{"formula": "Nb2GaC", "sg": "R-3m", "xc": "PBEsol+DMFT", "largest lasting moment of a d shell in the paramagnet [μB]": 0.079, "largest instantaneous moment of a d shell [μB]": 1.695, "mass enhancement of the quasiparticles": 1.073}
{"formula": "Cs2TiBr5I", "sg": "I4mm", "case": "+1% biaxial strain in the (110) plane", "xc": "HSE06", "volume [Å³/atom]": 38.7}
{"formula": "Al3PAs2", "sg": "I-4m2", "case": "+1.6% biaxial strain in the (110) plane", "xc": "r2SCAN", "energy relative to the unstrained cell [meV/atom]": 4.300, "mean in-plane stress, positive in tension [GPa]": 1.928}
{"formula": "Ba2LaRuO6", "sg": "R-3", "case": "+1.5% biaxial strain in the (0001) plane, other dimensions held", "xc": "HSE06", "remark": "not the ground state", "largest spin moment on one atom [μB]": 1.905, "energy relative to the unstrained cell [meV/atom]": 6.411, "mean in-plane stress, positive in tension [GPa]": 4.240, "lab value": "unstrained Ba2LaRuO6 (P-1): ordered moment 1.96 μB (powder, for Ru, neutron diffraction)"}
{"formula": "Rb4AgH5", "sg": "R-3m", "case": "on the lattice of Rb4KH5", "xc": "r2SCAN", "mean distance to the nearest neighbour [Å]": 2.935, "mean distance from the Ag site to its 6 nearest neighbours [Å]": 2.608}
{"formula": "BaPtCu", "sg": "P-6m2", "xc": "LDA", "density of states within about 0.2 eV of the Fermi level [states/eV per atom]": 0.393, "mean Fermi velocity [10⁵ m/s]": 5.869}
{"formula": "CsAuS", "sg": "Cmcm", "xc": "r2SCAN+rVV10", "energy of formation [eV/atom]": -0.93}
{"formula": "TiVC", "sg": "Cm", "xc": "PBEsol", "density of states within about 0.2 eV of the Fermi level [states/eV per atom]": 0.863, "shear modulus (Hill average) [GPa]": 96.70, "Young's modulus (Hill average) [GPa]": 253.4, "Poisson's ratio (Hill average)": 0.310, "longitudinal speed of sound in a polycrystal [km/s]": 8.154, "transverse speed of sound in a polycrystal [km/s]": 4.278}
{"formula": "K2CdThTe4", "sg": "P2/m", "xc": "PBEsol", "bulk modulus [GPa]": 27}
{"formula": "CaNb2O6", "sg": "C2/m", "xc": "r2SCAN", "remark": "doubtful", "hole mass (harmonic mean over directions) [m_e]": 1.507}
{"formula": "NaAlSeS", "sg": "C2", "xc": "PET-OMat-S (machine-learned potential)", "shear modulus (Hill average) [GPa]": 9.60, "Young's modulus (Hill average) [GPa]": 24.12, "highest zone-centre vibration of the computed cell [cm⁻¹]": 474.5, "energy of mixing from NaAlSe2 and NaAlS2 in the C2/c structure [meV/atom]": 5.328, "Poisson's ratio (Hill average)": 0.257, "longitudinal speed of sound in a polycrystal [km/s]": 3.301}
{"formula": "LuAuSi", "sg": "P6_3/mmc", "case": "on the lattice of LaAuSi", "xc": "LDA", "density of states within about 0.2 eV of the Fermi level [states/eV per atom]": 0.458}
{"formula": "InScAl3Sb5", "sg": "Imm2", "xc": "PBEsol", "lowest optical phonon at the zone centre (negative if imaginary) [cm⁻¹]": 24.15}
{"formula": "WP", "sg": "P-6m2", "xc": "LDA", "density of states within about 0.4 eV of the Fermi level [states/eV per atom]": 0.381}
{"formula": "TiFeNiSi2", "sg": "I-4m2", "xc": "PBEsol", "volume [Å³/atom]": 12.6}
{"formula": "Ge5Pb3C6", "sg": "Cm", "xc": "WC", "density of states within about 0.4 eV of the Fermi level [states/eV per atom]": 0.252}